Calculated properties

## Ti3TaAl4 (space group C2/m, #12)
PET-OMAD-S (machine-learned potential) results
softest optical mode frequency at q = 0 (negative if unstable): 120.8 1/cm

## LuPd2Ag (space group P4/mmm, #123)
PET-OMat-S (machine-learned potential) results
softest optical mode frequency at q = 0 (negative if unstable): 101.4 1/cm

## ditantalum silicide (Ta2Si) (space group I4/mcm, #140), uniaxial [100] strain of +2.4%
DFT-PBEsol results
softest optical mode frequency at q = 0 (negative if unstable): 107.6 1/cm

## AgCuCdSiSe4 (space group I-4, #82)
DFT-r2SCAN results
softest optical mode frequency at q = 0 (negative if unstable): 34.93 1/cm

## Pt2AgGa2 (space group P-3m1, #164)
AM05 results
softest optical mode frequency at q = 0 (negative if unstable): 68.40 1/cm

## ReFeB2 (space group Amm2, #38)
HSEsol results
remark: doubtful
softest optical mode frequency at q = 0 (negative if unstable): 199.7 1/cm

## ordered Sc0.4Al0.6N (space group Imm2, #44)
PET-OMat-S (machine-learned potential) results
softest optical mode frequency at q = 0 (negative if unstable): 154.8 1/cm

## SrTaP2O8 (space group C2/m, #12), cell parameters taken from SrVP2O8
PET-OMat-S (machine-learned potential) results
softest optical mode frequency at q = 0 (negative if unstable): -39.19 1/cm

## lanthanum oxybromide (LaOBr) (space group P4/nmm, #129), at a pressure of 0.5 GPa
DFT-r2SCAN results
softest optical mode frequency at q = 0 (negative if unstable): 92.61 1/cm

## Sn3S4Se2 (space group C2/m, #12), uniaxial [010] strain of -3%
HSE06+D3(BJ) results
softest optical mode frequency at q = 0 (negative if unstable): 50.87 1/cm

## Zr2TiPt (space group P4/mmm)
EAM (force field) results
softest optical mode frequency at q = 0 (negative if unstable): 112.9 1/cm

## wurtzite Si0.5Ge0.5, +3.6% [11-20]/[0001] shear strain
Tersoff (force field) results
softest optical mode frequency at q = 0 (negative if unstable): 124.1 1/cm

## Mg2Cu6B (space group Fm-3m, #225)
PET-MAD-S 1.6 (machine-learned potential) results
softest optical mode frequency at q = 0 (negative if unstable): 85.72 1/cm

## MgCdZn2S4 (space group P3m1)
DFT-PBEsol results
softest optical mode frequency at q = 0 (negative if unstable): 41.72 1/cm
⟨ε∞⟩: 5.594
κl,avg (300 K): 9.221 W/mK
κL (⊥ c, 300 K): 10.67 W/mK
κL along the c axis at room temperature: 6.325 W/mK
average lattice thermal conductivity of the isotopically pure crystal at room temperature: 9.553 W/mK

## CsZnTlF4 (space group I4mm, #107)
DFT (LDA) results
softest optical mode frequency at q = 0 (negative if unstable): 39.51 1/cm
⟨ε∞⟩: 3.107
n_avg (long-wavelength limit, mean over directions): 1.763
Δn (ne − no): -0.038

## CdIn2SnO6 (space group R3, #146), uniaxial [1-100] strain of +1.5%
DFT-PBEsol results
softest optical mode frequency at q = 0 (negative if unstable): 100.1 1/cm

## HfSi7 (space group Fm-3m, #225)
PET-OMat-S (machine-learned potential) results
softest optical mode frequency at q = 0 (negative if unstable): -126.4 1/cm

## ordered MgS0.8Te0.2 (space group I-4m2, #119), +2% biaxial strain parallel to (001), zero out-of-plane strain
r2SCAN+D3(BJ)-ATM results
softest optical mode frequency at q = 0 (negative if unstable): 57.43 1/cm
⟨ε∞⟩: 4.076
n_avg (long-wavelength limit, mean over directions): 2.019
Δn (ne − no): -0.005

## ordered MgS0.5Te0.5 (space group R3m, #160)
PET-MAD-S 1.6 (machine-learned potential) results
softest optical mode frequency at q = 0 (negative if unstable): 33.39 1/cm

## Zr2SnPtTe8 (space group P3m1)
rVV10 results
softest optical mode frequency at q = 0 (negative if unstable): 14.55 1/cm

## LiC2N3 (space group Cmcm)
rVV10 results
softest optical mode frequency at q = 0 (negative if unstable): 41.32 1/cm

## Ni6Ga4MgAl (space group I4/mmm, #139)
DFT-PBEsol results
softest optical mode frequency at q = 0 (negative if unstable): 75.01 1/cm

## KMgBi (space group P4/nmm, #129), at a pressure of 4 GPa
DFT-PBEsol results
softest optical mode frequency at q = 0 (negative if unstable): 57.70 1/cm
κl,avg (300 K): 5.241 W/mK
κL (⊥ c, 300 K): 6.658 W/mK
κL along the c axis at room temperature: 2.407 W/mK
average lattice thermal conductivity of the isotopically pure crystal at room temperature: 5.352 W/mK
observed: KMgBi (P4/nmm) at ambient pressure: thermal conductivity 0.929 W/(m K) (single crystal, along c, 300 K, steady-state heater and sink), thermal conductivity 3.4 W/(m K) (single crystal, in the basal plane, 300 K, steady-state heater and sink)

## LaIn2HgSi (space group I4mm)
DFT-HSE06 results
softest optical mode frequency at q = 0 (negative if unstable): 45.49 1/cm